Calculated properties

r2SCAN run on YRh2GaGe (space group P4/nmm), on the lattice of YRh2GaSi finished: bulk elastic modulus = 173 GPa
PBEsol run on MgCd3Te4 (space group P-4m2) finished: bulk elastic modulus = 40 GPa
PET-OMat-S (machine-learned potential) run on FeNi7B4 (space group Cmm2) finished: bulk elastic modulus = 249 GPa
PET-MAD-S 1.6 (machine-learned potential) run on Tl2LiGaF6 (space group Fm-3m) finished: bulk elastic modulus = 49 GPa
rVV10 run on C8H12S4 (space group P-1) finished: bulk elastic modulus = 12 GPa
PBEsol run on PbCdSnTe3 (space group P3m1) finished: bulk elastic modulus = 49 GPa
MACE-MPA-0 (machine-learned potential) run on ScV2Ga4 (space group I4/mmm) finished: bulk elastic modulus = 120 GPa
MACE-MPA-0 (machine-learned potential) run on Mg3CdHgSeTe4 (space group Cm) finished: bulk elastic modulus = 34 GPa
PET-OMat-S (machine-learned potential) run on Pt6CdAl (space group P4/mmm) finished: bulk elastic modulus = 193 GPa
r2SCAN run on Ac2NOCl (space group P3m1) finished: bulk elastic modulus = 64 GPa
PBEsol run on L12 NbRu3 finished: bulk elastic modulus = 296 GPa
EAM (force field) run on FeCoPt (space group P63/mmc) finished: bulk elastic modulus = 229 GPa
PBEsol run on HgZn5S5Se (space group P3m1) finished: bulk elastic modulus = 72 GPa
vdW-DF3-opt1 run on rock salt LaS finished: bulk elastic modulus = 89 GPa [experiment: bulk modulus = 89 GPa (powder, synchrotron X-ray diffraction in a diamond anvil cell)]
HSE06 run on Au2Se (space group Pn-3m) finished: bulk elastic modulus = 59 GPa
PBEsol run on Cs2CeBr6 (space group P-3m1) finished: bulk elastic modulus = 12 GPa